EAM (force field) predicts that TiW (Cmmm, No. 65) (+1% (001) biaxial strain) (remark: without LO-TO splitting) has a highest phonon wavenumber at q = 0 (without LO–TO splitting) of 284 cm-1.

DFT-PBE predicts that simple cubic tin has a density of states within about 0.4 eV of the Fermi energy of 0.588 states/eV per atom and a highest Gamma-point phonon wavenumber of the calculated cell of 109.0 cm-1.

r2SCAN+D3(BJ)-ATM predicts that SrCaTi2O6 (Cmmm) has a volume per atom of 11.5 A^3/atom.

DFT-PBE gives rock-salt hafnium nitride an elastic constant C$_{44}$ of 123.0 GPa, a VRH Poisson's ratio of 0.253, a v$_L$ (polycrystal) of 5.919 km s⁻¹, a transverse sound velocity v$_t$ of the polycrystalline aggregate of 3.404 km s⁻¹ and a Debye temperature from elastic constants of 497.5 K. As measured, it has a C44 of 150 GPa (rock salt), a Poisson's ratio of 0.25 (cubic) and a Debye temperature of 421 K (calorimetric).

hybrid DFT (HSE06) gives Pb2ZrTiO6 (Cm) a calculated minimum vertical band gap of 3.927 eV.

PET-OMat-S (machine-learned potential) predicts that HfWTa$_2$Si$_4$ (Pm, No. 6) has a modulus of rigidity (Hill average) of 96.18 GPa, a Young's modulus E in the Hill approximation of 247.8 GPa, a VRH Poisson's ratio of 0.288, a v$_L$ (polycrystal) of 5.374 km s⁻¹, a transverse sound velocity v$_t$ of the polycrystalline aggregate of 2.933 km s⁻¹ and a Debye temperature from elastic constants of 390.3 K.

DFT (LDA) predicts that ScCdInO$_4$ (R3m, No. 160) has a Debye temperature from elastic constants of 357.1 K.

DFT-PBEsol predicts that NbWMo (I4mm) has a basal-plane ρλ of 8.220 10⁻¹⁶ Ω m² and a ρλ along the c-axis of 9.944 10⁻¹⁶ Ω m².

DFT-PBEsol gives L12 TiPd$_3$ (Pm$\bar{3}$m, No. 221) (using the TiZn$_3$ cell parameters) an average band velocity magnitude at E$_F$ of 2.553 10⁵ m/s.

rev-vdW-DF2 gives MoSeTe (P$\bar{6}$m2, No. 187) (-1% (0001) biaxial strain) a cell length a of 3.381 Å, a c-axis lattice parameter of 13.61 Å, a crystal density of 7.456 g/cm^3, a mean nearest-neighbour (NN) spacing of 2.632 Å, a shortest Te–X distance (X in the first shell) of 2.707 Å and a largest Te–ligand distance in the first coordination shell of 2.707 Å.

PBE+D3(BJ) gives Ca$_3$SiGe$_5$ (R3, No. 146) (-2.4% equibiaxial strain in (0001), other strain components zero) a density of states within about 0.2 eV of the Fermi energy of 0.107 states/eV per atom, an E$_{strained}$ − E$_{unstrained}$ of 12.94 meV/atom and an average in-plane stress (σ$_{xx}$ + σ$_{yy}$)/2 (tensile > 0) of -4.104 GPa.

PBE+D3(BJ) predicts that WSeTe (P$\bar{6}$m2, No. 187) (-1.5% (0001) biaxial strain) (remark: doubtful) has an average ε$_∞$ of 15.91 and a direction-averaged n(0) of 3.988.

DFT-PBEsol gives scandium oxide (R$\bar{3}$, No. 148) an energy relative to the R$\bar{3}$c phase of 51.81 meV/atom.

optB88-vdW predicts that PtS (P42/mmc) (-1% biaxial strain in the (001) plane) has a volume per atom of 19.0 A^3/atom. Experiment gives unstrained PtS (P42/mmc) a volume of 18.36 Å³/atom (diffraction).

rev-vdW-DF2 predicts that ordered W$_{0.5}$Mo$_{0.5}$Se$_{0.25}$Te$_{1.75}$ (Pm, No. 6) has an E$_{form}$ of -0.20 eV per atom.

DFT-PBEsol predicts that PtAl$_3$ (C2/m, No. 12) has a volume per atom of 15.2 A^3/atom.